Computed values

formula	space group	case	theory	remark	E_vac − E_CBM [eV]	observed
Br2GeI2Sn	P2/m, monoclinic	sheet, 2 monolayers	rVV10	-	4.4	-
GeO4Si	C2, monoclinic	(001) surface plane, 12.7-Å-thick slab	RPBE	-	4.4	-
Hf2S8SnTi	Cm, monoclinic	sheet, 2 monolayers	LDA	doubtful	5.9	-
monoclinic Ga2O3	-	(100) surface plane, 17.9-Å-thick slab	HSE06@PBE	-	4.4	electron affinity = 4 eV (single crystal, (100) face, photoemission spectroscopy)
rutile F2Mg	P4_2/mnm, tetragonal	(101) surface plane, 7.7-Å-thick slab	r²SCAN	-	1.8	-
Cs2I6Sn double perovskite	-	(111) surface plane, 20.9-Å-thick slab	LDA	-	5.6	-
Al3GaSSeTe2	-	sheet	GGA-PBEsol	doubtful	4.0	-
S2Zr	-	S_Zr (q = 0) in a sheet, 36 atoms/cell	GGA-PBEsol	doubtful	5.2	-
diamond (C)	-	(110) surface plane, slab thickness 8.8 Å, H-passivated	GGA-PBEsol	-	1.0	-
Ge4SiSn	P3m1, trigonal	(11-20) surface plane, slab thickness 4.1 Å, H-passivated	r2SCAN+D3(BJ)-ATM	-	2.9	-
Ge2SeTe	R3m, rhombohedral	(11-20) surface plane, 4.0-Å-thick slab	GGA-PBEsol	-	4.0	-
In2GaSb3	Imm2	(010) surface, 13.5 Å film	HSE	-	3.9	-
Pb2Se2SnTe	Imm2, orthorhombic	(010) surface plane, 12.4-Å-thick slab	GGA-PBEsol	-	3.7	-
AlInO3	R3c, rhombohedral	(11-20) surface plane, 10.4-Å-thick slab	HSE	-	4.4	-
As2S3	P-1	sheet, 1 layer	LDA	-	3.5	-
Al2As3In	Imm2, orthorhombic	(010) surface plane, 18.7-Å-thick slab	GGA-PBE	-	4.2	-
HgP4	P2_1/c, monoclinic	(010) surface plane, 15.6-Å-thick slab	LDA	-	4.7	-
zinc blende GeSi	F-43m, cubic	(110) surface plane, slab thickness 7.9 Å, H-passivated	r²SCAN	-	3.3	-
InGaAlAs3	Imm2	(010) surface, 6.2 Å film	r²SCAN	-	4.7	-
BiSbTe3	R3m	sheet, 3 layers	optB86b-vdW	doubtful	4.5	-
karrooite (MgO5Ti2)	Cmcm, orthorhombic	(001) surface plane, 14.8-Å-thick slab	GGA-PBE	-	3.8	-
4H-Ge	P63/mmc	(0001) surface, 19.7 Å film, hydrogen-capped	HSE	-	3.8	-
InNbO4	P2/c, monoclinic	(001) surface plane, 7.7-Å-thick slab	HSE03	-	3.7	-
Br2Co	-	sheet	MS2	-	5.0	-